Computed values

When Cu_Ni (site 1 of 2) in CoNi3Si8 in P4/mmm (on 1 of 12 sublattice sites) is calculated with DFT-PBE, the substitution energy E_sub is 1.93 eV. When the (100) surface of GaAlAs2 in Pmn21 (8.0 Å film) is calculated with SCAN, the IP is 5.40 eV. We ran SCAN on Au substituting for Hg in CsCl-type LiHg in Pm-3m (1 in 16) (remark: doubtful: it includes the strain energy of another functional's geometry) and found that its substitution energy E_sub is -0.36 eV. We ran SCAN on a two-dimensional crystal of ordered TaMo0.5W0.5S4 (remark: doubtful: it includes the strain energy of another functional's geometry) and found that its formation energy is -1.03 eV per atom. We ran DFT-PBE on the (001) ε-bismuth trioxide surface (film 8.4 angstroms in thickness) and found that its electron affinity χ is 4.59 eV. We ran MACE-MPA-0+D3(BJ) (machine-learned potential) on SnPtS2Se2 in P2/m and found that its bulk modulus B0 is 54 GPa. We ran HSE06+D3(BJ) on Cs4SnPb3I12 in I4/m (remark: doubtful: it includes the strain energy of another functional's geometry) and found that its CsSnI3–CsPbI3 mixing energy (P4/mbm endmembers as reference) is -0.241 meV atom⁻¹. We ran AM05 on the (11-20) α-aluminium hydride surface (film 11.2 angstroms in thickness) and found that its IP is 6.34 eV. Measurements on NbN (phase not stated) find a work function of 3.92 eV. When the (11-20) WC-type niobium mononitride surface (film 5.9 angstroms in thickness) is calculated with DFT-PBEsol, the work function Φ is 4.09 eV. When a neutral As vacancy in In2NAs in P-4m2 (32-atom cell, from the pure elements) is calculated with MACE-MPA-0 (machine-learned potential), the defect formation energy is 0.08 eV. We ran PBE+D3 on the (10-10) AuCuSn2 surface in P-3m1 (film 14.7 angstroms in thickness) and found that its calculated electronic band gap is 0.00 eV. Measurements on Bi (phase not stated) find a mean surface energy of 0.55 J/m² (523 K, approximate value). When the (11-20) rhombohedral elemental bismuth surface (film 11.4 angstroms in thickness) is calculated with RPBE (remark: doubtful: it includes the strain energy of another functional's geometry), the surface energy σ is 0.26 J/m2. When neutral O_i in TaSiAs in P4/nmm (24 atoms/cell) is calculated with DFT-PBEsol, the average DOS within approximately ±0.4 eV of the Fermi level is 0.258 states/eV per atom. When the (100) Cs5Sr2BiSb2 surface in I4mm (film 12.0 angstroms in thickness) is calculated with DFT-PBEsol (remark: doubtful: the gap is so narrow that the bands may be crossed or inverted), the calculated minimum direct energy gap is 0.287 eV. When the (110) ZrSSe surface in Imma (film 8.0 angstroms in thickness) is calculated with HSE06@PBE, the electron affinity χ is 4.62 eV. When ordered Ba0.5Sr0.5TiO3 in Fm-3m is calculated with PET-MAD-S 1.6 (machine-learned potential), the bulk modulus B0 is 171 GPa. We ran PET-MAD-S 1.6 (machine-learned potential) on a neutral N vacancy in SrN2 in I4/mmm (24-atom cell, N-rich) (remark: doubtful) and found that its defect formation energy is 0.88 eV. We ran DFT-r2SCAN on In substituting for Sn (site 1 of 5) in SnGe in Imm2 (20% In) (remark: doubtful) and found that its average DOS within approximately ±0.4 eV of the Fermi level is 0.186 states/eV per atom. We ran PBE+D4 on a two-dimensional crystal of BiSb3Se2Te4 in Cm (2L) (remark: doubtful) and found that its IP is 4.82 eV. We ran DFT-PBE on the (10-10) surface of RhPt in R-3m (5.5 Å film) and found that its surface energy σ is 2.16 J/m2. We ran DFT-PBE on the (100) surface of CuSnO2 in I4mm (7.7 Å film) and found that its net magnetization is 0.08 μB/atom. In experiments on bulk Ba2YTaO6 (Fm-3m), the band gap is 4.6 eV (powder, diffuse reflectance). When the (110) cubic double perovskite barium yttrium tantalate surface (film 11.9 angstroms in thickness) is calculated with revPBE, the calculated minimum direct energy gap is 2.400 eV. When TiTaNb2C2 in P3m1 is calculated with DFT-PBEsol, the average DOS within approximately ±0.4 eV of the Fermi level is 0.592 states/eV per atom. We ran PET-OMat-S (machine-learned potential) on the (110) MnFe2Co surface in P4mm (film 3.9 angstroms in thickness) and found that its surface energy σ is 2.45 J/m2.